Calculated properties

formula & space group & system & observed & functional & remark & result \\
\hline
Si5CGe4 & I-4m2 & +2.4% shear strain between [110] and [001] & - & LDA & - & mean density of states in a window of roughly ±0.2 eV centred on EF 0.068 states/eV per atom \\
ordered HfSe1.5Te0.5 & Cm, no. 8 & - & - & rVV10 & - & mean density of states in a window of roughly ±0.2 eV centred on EF 0.088 states/eV per atom; shear modulus (VRH average) 21.01 GPa; aggregate Young's modulus Y (VRH) 51.82 GPa; ν (Hill average) 0.233 \\
NbBiPb2O6 & P4/mmm, no. 123 & - & - & BEEF-vdW & - & mean density of states in a window of roughly ±0.2 eV centred on EF 0.173 states/eV per atom \\
Ni5Mo & Cmmm, no. 65 & - & - & OFR2 & - & mean density of states in a window of roughly ±0.2 eV centred on EF 0.921 states/eV per atom \\
AgPdYMg & F-43m, no. 216 & - & - & r2SCAN & - & mean density of states in a window of roughly ±0.2 eV centred on EF 0.617 states/eV per atom; avg. Fermi velocity vF 6.352 10⁵ m/s; isotropically averaged Drude plasma energy 6.149 eV; ⟨ρλ⟩ (orientational average) 9.239 10⁻¹⁶ Ω m² \\
Cu4PtTi & F-43m, no. 216 & applied [110]–[001] shear of +3% & - & PBEsol & - & mean density of states in a window of roughly ±0.2 eV centred on EF 0.403 states/eV per atom; energy relative to the unstrained structure 2.488 meV atom⁻¹; shearing stress 2.226 GPa \\
antiperovskite ZnMn3N & Pm-3m, no. 221 & - & ordered moment 0.617 μB (cubic, for Mn, 4.2 K, Mn I site) & LDA & - & mean density of states in a window of roughly ±0.2 eV centred on EF 0.965 states/eV per atom; DOS spin polarization near EF -3.02 %; maximum local spin moment 1.036 μB \\
PtCu2In & I-4m2 & - & - & PBEsol & - & mean density of states in a window of roughly ±0.2 eV centred on EF 0.327 states/eV per atom; avg. Fermi velocity vF 8.461 10⁵ m/s; shear modulus (VRH average) 38.15 GPa; aggregate Young's modulus Y (VRH) 106.3 GPa; elastic stiffness coefficient c11 184.2 GPa; elastic stiffness coefficient c12 163.3 GPa \\
PdNiGeSi & Pmc21 & - & - & HISS & - & mean density of states in a window of roughly ±0.2 eV centred on EF 0.184 states/eV per atom \\
SbGa3P2As2 & P3m1, no. 156 & at 4 GPa & - & WC & - & mean density of states in a window of roughly ±0.2 eV centred on EF 0.294 states/eV per atom \\
Tl2PBi & I-42d & - & - & optB88-vdW & - & mean density of states in a window of roughly ±0.2 eV centred on EF 0.152 states/eV per atom \\
Sr2AgSn3 & Cm & - & - & HSE06 & - & mean density of states in a window of roughly ±0.2 eV centred on EF 0.362 states/eV per atom \\
ordered YFe2Si1.5Ge0.5 & Amm2, no. 38 & +2.4% (001) biaxial strain & - & SCAN & - & mean density of states in a window of roughly ±0.2 eV centred on EF 0.681 states/eV per atom \\
Rh2CoSb & I4/mmm & - & ordered moment 1.95 μB (single crystal, for Co, 25 K, XMCD sum rules) & HSE06 & - & mean density of states in a window of roughly ±0.2 eV centred on EF 0.249 states/eV per atom; DOS spin polarization near EF -6.08 %; maximum local spin moment 2.319 μB \\
Zr3BN & R-3 & - & - & PBEsol & - & mean density of states in a window of roughly ±0.2 eV centred on EF 0.681 states/eV per atom; shear modulus (VRH average) 64.47 GPa; aggregate Young's modulus Y (VRH) 171.9 GPa; elastic stiffness coefficient c11 253.1 GPa; elastic stiffness coefficient c12 137.3 GPa; elastic stiffness coefficient c13 121.5 GPa \\
Cr2AlB & P63/mmc & +1.6% uniaxial strain along [11-20] & - & HLE17 & - & mean density of states in a window of roughly ±0.2 eV centred on EF 0.845 states/eV per atom \\
Nb2ZrCN2 & I4/mmm, no. 139 & - & - & HISS & - & mean density of states in a window of roughly ±0.2 eV centred on EF 0.319 states/eV per atom \\
BiInNa2 & Cmcm, no. 63 & - & - & r2SCAN & doubtful & mean density of states in a window of roughly ±0.2 eV centred on EF 0.453 states/eV per atom \\
Y2GeS & R-3m, no. 166 & - & - & HSE06 & - & mean density of states in a window of roughly ±0.2 eV centred on EF 0.158 states/eV per atom; avg. Fermi velocity vF 5.690 10⁵ m/s; shear modulus (VRH average) 46.93 GPa; aggregate Young's modulus Y (VRH) 115.8 GPa; elastic stiffness coefficient c11 124.9 GPa; elastic stiffness coefficient c12 44.49 GPa \\
Sc4As3S & Cmmm, no. 65 & - & - & LDA & - & mean density of states in a window of roughly ±0.2 eV centred on EF 0.250 states/eV per atom \\
NbHf2N & Cmmm, no. 65 & - & - & r2SCAN & - & mean density of states in a window of roughly ±0.2 eV centred on EF 0.463 states/eV per atom; avg. Fermi velocity vF 3.938 10⁵ m/s; isotropically averaged Drude plasma energy 3.914 eV; ⟨ρλ⟩ (orientational average) 15.80 10⁻¹⁶ Ω m² \\
Pd2Ca2Si & Immm, no. 71 & same cell size and shape as La2Pd2Si & - & rev-vdW-DF2 & doubtful & mean density of states in a window of roughly ±0.2 eV centred on EF 0.543 states/eV per atom \\
Al4Ag & R-3m, no. 166 & +2% strain along [11-20], no Poisson relaxation & - & HSE06 & - & mean density of states in a window of roughly ±0.2 eV centred on EF 0.272 states/eV per atom; energy relative to the unstrained structure 3.782 meV atom⁻¹; applied uniaxial stress (σ > 0 for tension) 3.336 GPa \\
GaAgSc2 & Fm-3m, no. 225 & - & - & LDA & doubtful: the average over energy may be far from the value at the Fermi level itself, and can even change the other way & mean density of states in a window of roughly ±0.2 eV centred on EF 0.916 states/eV per atom \\